First-principles data

In experiments on Pt3Mn (Pm-3m), the saturation moment per atom is 1.01 μB. L12 Pt3Mn (Pm-3m) (spins ferromagnetic) was studied in DFT-PBEsol, where its net magnetization equals 1.07 Bohr magnetons per atom. Cu1 O1 Sc1 Te1 (Pmm2) (+2% biaxial strain in the (001) plane) was studied in SevenNet-l3i5 (machine-learned potential), where its mean atomic volume equals 19.4 Å^3/atom.